formula & symmetry & system & theory & remark & energy of formation [eV per atom] & measured \\
\hline
CrP & P63/mmc & - & MACE-MPA-0 (machine-learned potential) & - & -0.48 & CrP (Pnma): formation enthalpy -124 kJ/mol (give or take 0.044, at 298 K, by chemical transport) \\
tetragonal CaYSeS & #123 & (3+3) SL & rMS-RPBEl & doubtful: it includes the strain energy of another functional's geometry & -1.92 & - \\
rhombohedral NbS$_{2}$ & #166 & - & DFT-LDA & doubtful: it includes the strain energy of another functional's geometry & -1.30 & NbS2 (phase not stated): formation enthalpy -356 kJ/mol (298.15 K) \\
tetragonal Pd$_{4}$NiCu$_{3}$ & #123 & - & DFT (PBEsol) & - & -0.06 & - \\
TaMoCu3Ni3 & P-6m2 & superlattice, 1/1 stacking & MS-B86bl & doubtful: it includes the strain energy of another functional's geometry & 0.09 & - \\
tetragonal HfZrNi$_{2}$Au$_{2}$Si$_{4}$ & #115 & (1+1) SL & PET-OMat-S (machine-learned potential) & - & -0.50 & - \\
tetragonal CeZrS$_{4}$ & #129 & (2+2) SL & DFT (r2SCAN) & - & -1.76 & - \\
rhombohedral MoS$_{2}$ & #166 & - & rev-vdW-DF2 & - & -0.78 & MoS2 (P63/mmc): formation enthalpy -276 kJ/mol \\
tetragonal Cd$_{2}$OTe & #122 & - & DFT (PBEsol) & - & -0.62 & - \\
TiAg & Pmma & - & DFT-LDA & doubtful: it includes the strain energy of another functional's geometry & 0.09 & TiAg (P4/nmm): formation enthalpy -3.199 kJ/mol, or -0.01658 eV/atom (powder, direct synthesis calorimetry) \\
orthorhombic Au$_{2}$Al & #62 & - & hybrid DFT (HSE06) & - & -0.34 & Au2Al (phase not stated): formation enthalpy -25 kcal/mol, or -0.361 eV/atom (298 K) \\
WC-type MoC & - & - & WC & doubtful: it includes the strain energy of another functional's geometry & -0.23 & formation enthalpy -8.4 kJ/mol (simple hexagonal, 298 K) \\
monoclinic NbW$_{5}$ & #12 & - & r²SCAN+SOC & doubtful: it includes the strain energy of another functional's geometry & -0.03 & - \\
cubic AlSe & #225 & - & DFT (PBEsol) & - & -0.46 & - \\
MoWV8 & P4/m & 1 + 1 superlattice & AM05 & doubtful: it includes the strain energy of another functional's geometry & -0.04 & - \\
trigonal Ba$_{2}$Cu$_{2}$BiAs & #164 & (2+2) SL & rev-vdW-DF2 & doubtful: it includes the strain energy of another functional's geometry & -0.67 & - \\